First-principles data

trigonal HfZrO in P3m1, no. 156; BEEF-vdW; volume per atom 15.9 Å³/atom
L12 VIr3; PET-OMat-S (machine-learned potential); volume per atom 14.1 Å³/atom; vs lab value: volume 13.85 Å³/atom (diffraction)
tetragonal SrCrNiP2 in I-4m2, no. 119; r2SCAN meta-GGA; volume per atom 17.2 Å³/atom
orthorhombic ordered Si0.5Ge0.25Sn0.25 in Fmm2, no. 42; DFT (PBEsol); volume per atom 25.3 Å³/atom
tetragonal La2Rh2In in P4/mbm, no. 127; SevenNet-l3i5 (machine-learned potential); volume per atom 23.9 Å³/atom
VRh3Ga2 in P4/mmm; r2SCAN meta-GGA; volume per atom 13.5 Å³/atom
Ga2TaNbO8 in P2; HSE06 hybrid DFT; volume per atom 10.6 Å³/atom
cubic MnTe2 in Pa-3, no. 205; SevenNet-l3i5 (machine-learned potential); volume per atom 25.0 Å³/atom
orthorhombic ordered Cd0.75Zn0.25O in Cmmm, no. 65; DFT (PBEsol); volume per atom 12.3 Å³/atom
monoclinic Sr2Bi2O2Te3 in C2/m, no. 12; MACE-MPA-0 (machine-learned potential); volume per atom 29.3 Å³/atom
monoclinic InGaAl2P2Sb2 in Cm, no. 8; PET-OMAD-S (machine-learned potential); volume per atom 25.5 Å³/atom
orthorhombic Sr2Y2Cu2SeSTe4 in Amm2, no. 38; r2SCAN meta-GGA; volume per atom 27.2 Å³/atom
BiNbO4 in I41/a; HSE06 hybrid DFT; volume per atom 13.4 Å³/atom; vs lab value: BiNbO4 (P-1): volume 13.55 Å³/atom (diffraction)
orthorhombic VIn2Ga2 in Fmmm, no. 69; DFT (PBEsol); volume per atom 21.5 Å³/atom
orthorhombic Pb3ZnSSe3 in Amm2, no. 38; WC; volume per atom 26.6 Å³/atom
monoclinic CsIBr in Cm, no. 8; PET-OMAD-S (machine-learned potential); volume per atom 49.4 Å³/atom
monoclinic Be2Sn2PAs3 in C2, no. 5; r2SCAN meta-GGA; volume per atom 21.6 Å³/atom
tetragonal RuCo2Ga4 in I4/mmm, no. 139; DFT (PBEsol); volume per atom 13.7 Å³/atom
CuAgNb2O6 in P21; DFT (PBEsol); volume per atom 11.4 Å³/atom
orthorhombic Sr2Cu3S2O3 in Imm2, no. 44; DFT-LDA; volume per atom 14.7 Å³/atom
tetragonal Ti2Ta3NbMn6 in I4mm, no. 107; MACE-MPA-0 (machine-learned potential); volume per atom 14.0 Å³/atom
monoclinic GeSi2N4 in Pm, no. 6; MACE-MPA-0 (machine-learned potential); volume per atom 11.2 Å³/atom
tetragonal Sr2Cu2ZnO2Se2 in I4/mmm, no. 139; HSE06 hybrid DFT; volume per atom 17.0 Å³/atom
PdTe5 in P2/m; PET-OMat-S (machine-learned potential); volume per atom 29.7 Å³/atom
Rb2LiRhBr6 in P-3m1; r2SCAN+rVV10; volume per atom 28.8 Å³/atom
monoclinic Ag3Pd2Sn in C2, no. 5; r2SCAN+SOC; volume per atom 17.1 Å³/atom
monoclinic LuInSc2Tl4Se8 in C2/m, no. 12; DFT (PBEsol); volume per atom 25.9 Å³/atom
tetragonal PdCrO4 in I4_1md, no. 109; MACE-MPA-0 (machine-learned potential); volume per atom 10.6 Å³/atom
monoclinic Hf4TiSSe9 in Cm, no. 8; r2SCAN+rVV10; volume per atom 24.4 Å³/atom
trigonal TiNb3C2As2 in P3m1, no. 156; r2SCAN meta-GGA; volume per atom 14.1 Å³/atom
cubic BaPbAlBiO6 in F-43m, no. 216; BLYP+D3(BJ); volume per atom 13.8 Å³/atom
monoclinic ordered Al0.25Ga0.75O in C2, no. 5; HSE06 hybrid DFT; volume per atom 13.3 Å³/atom